First-principles data

NaLiS2 (No. 156) was studied in TPSS (remark: doubtful: it includes the strain energy of another functional's geometry), where its energy per atom referenced to the P63/mmc atomic arrangement equals 20.20 meV/atom.
Within LDA, PdPtCo2O4 (No. 12) (under biaxial strain of -2% in the (010) plane) is found to have a unit cell dimension a of 11.57 angstrom, a lattice parameter b of 2.837 angstrom, a unit-cell edge length c of 4.718 angstrom, a mass density of 10.46 g/cm^3, a nearest-neighbor distance averaged over all atoms of 1.865 angstrom and a minimum first-shell distance around Co of 1.838 angstrom.
Within CHGNet 0.3.0+D3(BJ) (machine-learned potential), LaSi2NbO8 (No. 119) (under biaxial strain of +0.8% in the (100) plane) is found to have a strain energy per atom of 1.873 meV/atom and a ⟨σ_∥⟩ (tension positive) of 3.148 GPa.
ε-dititanium nitride (under biaxial strain of -0.8% in the (001) plane) was studied in r2SCAN, where its relative change in the (001) interplanar spacing equals 0.389 %.
cubic CsPbBr3 (Pm-3m) was studied in GW (G0W0 from PBE), where its theoretical band gap E_g equals 2.47 eV.
Cu2InGaO4 (No. 12) was studied in LDA (remark: doubtful), where its hole effective mass (harmonic mean over directions) equals 1.703 m_0.
La2Pd2ZnSn (No. 7) (under biaxial strain of -2.4% in the (100) plane) was studied in r2SCAN, where its DOS within ~0.4 eV of E_F equals 0.611 states/eV per atom, its strain energy per atom equals 6.822 meV/atom and its ⟨σ_∥⟩ (tension positive) equals -2.028 GPa.
Within r2SCAN, Ta2Nb2WC5 (No. 166) (under biaxial strain of -1% in the (0001) plane) is found to have a theoretical band gap E_g of 0.00 eV.
PbZnS2 (P-6m2) (at 0.5 GPa) was studied in PBE0@PBE, where its theoretical band gap E_g equals 2.43 eV.
paraelectric hexagonal YGaO3 was studied in PBEsol, where its atomic volume equals 12.4 A^3/atom.
Within MACE-MPA-0 (machine-learned potential), Li6CS (No. 187) is found to have a K_0 of 45 GPa.
HfZr3O8 (No. 115) (under biaxial strain of +0.8% in the (110) plane) was studied in PBEsol, where its strain energy per atom equals 1.657 meV/atom and its ⟨σ_∥⟩ (tension positive) equals 3.200 GPa.
GaAlO3 (Pm-3m) was studied in PBEsol, where its DOS within ~0.2 eV of E_F equals 0.454 states/eV per atom.
Within vdW-DF, Sc5AlN6 (No. 12) (remark: doubtful: it includes the strain energy of another functional's geometry) is found to have an E_form of -2.03 eV per atom.
A 2D sheet of Zr2Se3S (-3% in-plane biaxial strain) was studied in PBEsol, where its workfunction equals 5.34 eV.
Within r2SCAN, La2FeScO6 (No. 123) (at a pressure of 10 GPa) is found to have a DOS within ~0.2 eV of E_F of 0.185 states/eV per atom and a spin polarisation near the Fermi level of -46.62 %.
A 2D sheet of bismuth sulfide (+2% in-plane biaxial strain) was studied in r2SCAN, where its nearest-neighbor distance averaged over all atoms equals 2.798 angstrom, its geometric thickness (center to center of the outermost atoms) equals 6.455 angstrom, its minimum first-shell distance around S equals 2.746 angstrom and its maximum first-shell S–neighbour separation r_max equals 3.005 angstrom.
Within r2SCAN, Pd4GeSi3 (No. 6) is found to have an atomic volume of 15.1 A^3/atom.
RuIr3Ni2Si3 (No. 156) was studied in LDA+SOC, where its DOS within ~0.2 eV of E_F equals 0.676 states/eV per atom.
Within HSE06, a 2D sheet of Ti2S2SeTe (remark: doubtful: this k-mesh is coarse for a metal) is found to have a workfunction of 4.73 eV.
Within MS2, Pt2Mo-type VNi2 (Immm) (-1.5% biaxial strain in the (100) plane) (remark: doubtful: the average over energy may be far from the value at the Fermi level itself, and can even change the other way) is found to have a DOS within ~0.2 eV of E_F of 0.870 states/eV per atom.
When YAlO3 (Pnma) is measured, the longitudinal speed of sound is 8.13 km/s (at room temperature, from the elastic moduli and density). When YAlO3 (perovskite structure, Pnma) is measured, the transverse speed of sound is 4.57 km/s (polycrystal). Within PBE, cubic perovskite YAlO3 (Pm-3m) is found to have an elastic constant C44 of 146.5 GPa, a Hill-averaged Poisson ratio of 0.222, a speed of sound (longitudinal, polycrystalline) of 8.510 km s⁻¹, a polycrystalline transverse sound velocity of 5.090 km s⁻¹ and a θ_D from elastic constants of 772.2 K.
TaVC2 (P4/mmm) was studied in PBE, where its atomic volume equals 10.3 A^3/atom.
Within r2SCAN, La2AlTaO7 (No. 65) is found to have an atomic volume of 14.3 A^3/atom.